First-principles data

## B₄C in Cm, no. 8
SCAN results
bulk modulus: 250 GPa
experiment: B4C (R-3m): bulk modulus 255 GPa

## Tl2Cd2(SO4)3 in P213
optB86b-vdW results
energy of formation: -1.41 eV per atom

## YAG (Y₃Al₅O₁₂)
SCAN results
energy of formation: -3.62 eV per atom
experiment: formation enthalpy -7177 kJ/mol (298 K, calorimetry)

## olivine-type Cd₂GeO₄ in Pnma, no. 62, r2SCAN-optimized structure
QSGW with the vertex results
calculated least direct gap: 4.44 eV

## Ce6Si4S17 in P-1, on the r2SCAN structure
B3LYP results
calculated band gap: 3.82 eV
experiment: band gap 2.56 eV (triclinic)

## Ce₇Ni₃ in P6₃mc, no. 186
DFT (LDA) results
remark: it relaxed far from the starting structure
volume: 21.1 Å³ per atom

## NaBO₂ in R-3c, no. 167
DFT-r2SCAN results
lattice constant a: 11.832 Å
lattice constant c: 6.339 Å
experiment: a = 11.925, c = 6.439 Å (X-ray diffraction)

## orthorhombic perovskite BaZrS₃
B3LYP results
lattice constant a: 7.220 Å
lattice constant b: 10.117 Å
lattice constant c: 7.104 Å
experiment: a = 7.061, b = 9.977 Å (distorted perovskite, Pnma setting, powder XRD, on the paper's own axes)

## WB₄ in P6₃/mmc, no. 194
revTPSS results
elastic constant C33: 1008 GPa
elastic constant C44: 166 GPa
elastic constant C66: 222 GPa

## Pt₂B in P6₃/mmc, no. 194
DFT-HSE06 results
lattice constant a: 2.902 Å
lattice constant c: 10.387 Å

## tetragonal CsAuCl3 perovskite in I4/mmm
PBE0 results
lattice constant a: 7.667 Å
lattice constant c: 11.198 Å
experiment: a = 7.495, c = 10.88 Å (tetragonal distorted perovskite, powder X-ray diffraction)

## Heusler Rh2MnSn in Fm-3m
AM05 results
remark: in its own antiferromagnetic order
net moment: 0.00 μB per atom
experiment: saturation moment per atom 0.775 μB (Heusler, 5 K)

## B1 RbBr
HSEsol results
Debye temperature: 141 K
experiment: Debye temperature 136.3 K (NaCl structure, from elastic constants, near 0 K)

## rock-salt PbSe
optB88-vdW results
elastic constant C33: 126 GPa
elastic constant C44: 16.7 GPa
elastic constant C66: 16.7 GPa
experiment: C44 16.42 GPa (rock salt, 195.8 K)

## Cr in Im-3m, no. 229
HSEsol results
Debye temperature: 585 K
experiment: Debye temperature 606 K (compiled low-temperature limit)

## KGaSnSe₄ in I222, no. 23
r2SCAN+D3 results
energy of formation: -0.84 eV per atom